Q: What does r2SCAN+rVV10 give for NaCl-type neodymium(III) nitride?
A: The formation energy from the elements is -1.66 eV atom⁻¹.
In the lab, NdN (Fm-3m) shows a formation enthalpy of -73 kcal/mol, or -1.58 eV/atom (NaCl type).

Q: What does r2SCAN give for orthorhombic cadmium selenite (CdSeO₃) (Pnma, orthorhombic)?
A: The formation energy from the elements is -1.12 eV atom⁻¹.
As measured, CdSeO3 (phase not stated) has a formation enthalpy of -576.8 kJ/mol (powder, 298.15 K, solution calorimetry).

Task: estimate the HSE06 result for tetragonal LiAlGe₂As₄ (I4̄, tetragonal).
Answer: calculated energy band gap 1.32 eV

Q: What does r2SCAN give for orthorhombic ThIrSb (Pnma, orthorhombic)?
A: The crystallographic density D_x is 13.22 g/cc, the signed distance to the hull of all other phases (positive above) is 67 meV atom⁻¹, the cohesive energy per atom is 6.19 eV atom⁻¹ and the density of states at the Fermi level is 0.15 per eV per atom.

Q: What does r2SCAN+D4, averaged at 300 K give for BiI3 (Cmcm)?
A: The average hole effective mass is 1.42 mₑ.

Q: What does PBE give for cubic K₆PtTe₂ (Fm3̄m, cubic)?
A: The mean atomic volume is 41.2 A^3/atom.

Q: What does r2SCAN give for hexagonal LiCdIn (P6̄m2, hexagonal)?
A: The hyperbolic bandwidth is 0.00 eV, the CIELAB chroma is 8, the lightness index L* is 87, the CIELAB red–green component is 0.00, the b* (yellowness/blueness) is -8 and the lowest plasma energy ħω_p over all polarisations is 5.57 eV.

Q: What does r2SCAN give for tetragonal Mg₃Pd₂Bi (P4/mmm, tetragonal)?
A: The crystallographic density D_x is 7.07 g/cc, the signed distance to the hull of all other phases (positive above) is 74 meV atom⁻¹, the cohesive energy per atom is 3.10 eV atom⁻¹ and the density of states at the Fermi level is 0.37 per eV per atom.

Q: What does DD-RSH-CAM with spin-orbit coupling give for rhombohedral GaSiS (R3̄m, rhombohedral)?
A: The calculated DD-RSH-CAM minimum direct gap minus fundamental gap is 0.00 eV.

Q: What does HSE06, on the structure from r2SCAN give for tetragonal LiBeAs (P4/nmm, tetragonal)?
A: The ε_∞ (HSE06) is 8.15.

Q: What does r2SCAN+rVV10 give for BaMnSi (P4/nmm)?
A: The crystallographic density D_x is 4.79 g/cc, the signed distance to the hull of all other phases (positive above) is -18 meV atom⁻¹, the cohesive energy per atom is 3.93 eV atom⁻¹ and the density of states at the Fermi level is 0.16 per eV per atom.

Q: What does r2SCAN give for FeSb2O4 (P42/mbc)?
A: The mean atomic volume is 15.8 A^3/atom.
In experiments on it, the volume is 15.60 Å³/atom (diffraction).

Q: What does PBE give for tetragonal K₂ZnSb₄ (I4̄2d, tetragonal)?
A: The net magnetic moment μ is 0.00 μB/atom.

Task: estimate the r2SCAN result for monoclinic CsGeF₃ (P2₁/m, monoclinic).
Answer: formation energy from the elements -2.65 eV atom⁻¹

Task: estimate the r2SCAN result for rhombohedral Th₂GeTe (R3̄m, rhombohedral).
Answer: crystallographic density D_x 9.10 g/cc, signed distance to the hull of all other phases (positive above) -46 meV atom⁻¹, cohesive energy per atom 5.69 eV atom⁻¹ and density of states at the Fermi level 0.44 per eV per atom

Task: estimate the r2SCAN, of the electrons alone, at long wavelengths result for tetragonal ordered Hg₀.₅Zn₀.₅Se₂C₂N₂ (I4̄, tetragonal).
Answer: real part of the refractive index 1.903 and linear birefringence 0.119